| Compound | System | Functional | Result | lab value |
|---|---|---|---|---|
| orthorhombic MgSiN<sub>2</sub> | - | HSE03 | computed electronic band gap 5.26 eV | band gap 5.6 eV (X-ray emission and absorption) |
| tetragonal Al<sub>3</sub>Zr | at a pressure of 8 GPa | TPSS | cell volume per atom 16.1 Å³ per atom | Al3Zr (I4/mmm) at ambient pressure: volume 17.34 Å³/atom (diffraction) |